Calculated properties

When Al3Co8Si5 (space group P1, triclinic) is calculated with PET-OMat-S (machine-learned potential), the volume is 11.3 A^3/atom.

We ran DFT-HSE06 on Rb2CaZn2Se3S (space group Cm) and found that its volume is 27.9 A^3/atom.

When Al4Ga4S4SeTe3 (space group P3m1, trigonal) is calculated with rev-vdW-DF2, the volume is 25.6 A^3/atom.

We ran DFT-HSE06 on Bi2PtRuTi2 (space group I-42d, tetragonal) and found that its volume is 20.3 A^3/atom.

When B20 nickel monosilicide (space group P2_13, cubic) is calculated with DFT-r2SCAN, the volume is 11.1 A^3/atom. In the lab, NiSi (Pnma) shows a volume of 12.15 Å³/atom (diffraction).

When BaCeN2 (space group P6_3/mmc, hexagonal) is calculated with DFT-PBEsol, the volume is 17.9 A^3/atom.

We ran DFT-PBEsol on V4W5 (space group C2/m) and found that its volume is 14.4 A^3/atom.

We ran BEEF-vdW on Ca3Cd3Zn (space group Imm2, orthorhombic) and found that its volume is 28.5 A^3/atom.

We ran WC on ordered Mg2Si0.25Ge0.75 (space group Pm-3m, cubic) and found that its volume is 21.4 A^3/atom.

When CoMn5Ni4 (space group P4/m, tetragonal) is calculated with DFT-r2SCAN, the volume is 12.3 A^3/atom.

We ran DFT-r2SCAN on Fe3Sn (space group Pm-3m, cubic) and found that its volume is 14.0 A^3/atom. In the lab, Fe3Sn (P63/mmc) shows a volume of 13.98 Å³/atom (diffraction).

When LaSbO4 (space group C2/c) is calculated with DFT-PBEsol, the volume is 13.8 A^3/atom.

When scheelite-type LuVO4 (space group I41/a) is calculated with DFT-HSE06, the volume is 11.4 A^3/atom. As measured, LuVO4 (I41/amd) has a volume of 12.80 Å³/atom (298 K, diffraction).

When Cu2Ga4S6IBr (space group P1) is calculated with DFT-r2SCAN, the volume is 22.1 A^3/atom.

When Rh4Ru (space group C2/m, monoclinic) is calculated with SevenNet-0 (machine-learned potential), the volume is 14.2 A^3/atom.

We ran PET-OMAD-S+D3(BJ) (machine-learned potential) on Al2Ga2S2SeTe (space group Cm, monoclinic) and found that its volume is 23.1 A^3/atom.